Within DFT-r2SCAN, Rb3PdH5 in P4/mbm is found to have a calculated Eg^dir of 3.07 eV.
Se2S in P1 was studied in DFT-HSE06, where its calculated Eg^dir equals 2.13 eV and its calculated energy gap including spin-orbit interaction equals 1.97 eV.
Within DFT-HSE06, TlMgRuF6 in Cm is found to have a calculated Eg^dir of 2.68 eV.
Within r²SCAN+rVV10, TlCu2AsCl6 in R-3 is found to have a calculated Eg^dir of 1.96 eV and a calculated energy gap including spin-orbit interaction of 1.81 eV.
Lu2WO6 in C2/c was studied in DFT-HSE06, where its calculated Eg^dir equals 3.94 eV, its calculated energy gap including spin-orbit interaction equals 3.88 eV and its calculated Eg^dir (with SOC) equals 3.90 eV.
RbAgIBr6 in Imm2 was studied in r²SCAN+rVV10, where its calculated Eg^dir equals 0.54 eV and its calculated energy gap including spin-orbit interaction equals 0.35 eV.
PbAc2S4 in I-42d was studied in DFT-HSE06, where its calculated Eg^dir equals 3.16 eV, its calculated energy gap including spin-orbit interaction equals 2.61 eV and its calculated Eg^dir (with SOC) equals 2.77 eV.
Within r²SCAN+U+rVV10, RbCrCl3 in C2/c is found to have a calculated Eg^dir of 1.63 eV.
Within DFT-HSE06, C11H12Cl2 in P-1 is found to have a calculated Eg^dir of 5.28 eV and a calculated energy gap including spin-orbit interaction of 5.17 eV.
CsAuSiS3 in C2/m was studied in DFT-HSE06, where its calculated Eg^dir equals 3.20 eV, its calculated energy gap including spin-orbit interaction equals 2.78 eV and its calculated Eg^dir (with SOC) equals 3.12 eV.
Within r²SCAN+U, chromium tantalate in C2/m is found to have a calculated Eg^dir of 2.61 eV and a calculated energy gap including spin-orbit interaction of 2.61 eV. Experiment gives CrTaO4 (alloy, P42/mnm) a band gap of 2.82 eV (UV-vis diffuse reflectance).
Within DFT-HSE06, KScIn2Cl6 in R-3 is found to have a calculated Eg^dir of 4.08 eV and a calculated energy gap including spin-orbit interaction of 4.08 eV.
LaBeTiN3 in P21/m was studied in DFT-r2SCAN, where its calculated Eg^dir equals 0.68 eV.
KLaVS4 in P-1 was studied in DFT-HSE06, where its calculated Eg^dir equals 1.84 eV.
Within DFT-HSE06, Pm6ReO12 in R-3 (remark: 4f levels left out) is found to have a calculated Eg^dir of 1.64 eV.
Within DFT-HSE06, SrPb2Br6 in R-3m is found to have a calculated Eg^dir of 3.54 eV, a calculated energy gap including spin-orbit interaction of 2.79 eV and a calculated Eg^dir (with SOC) of 2.97 eV.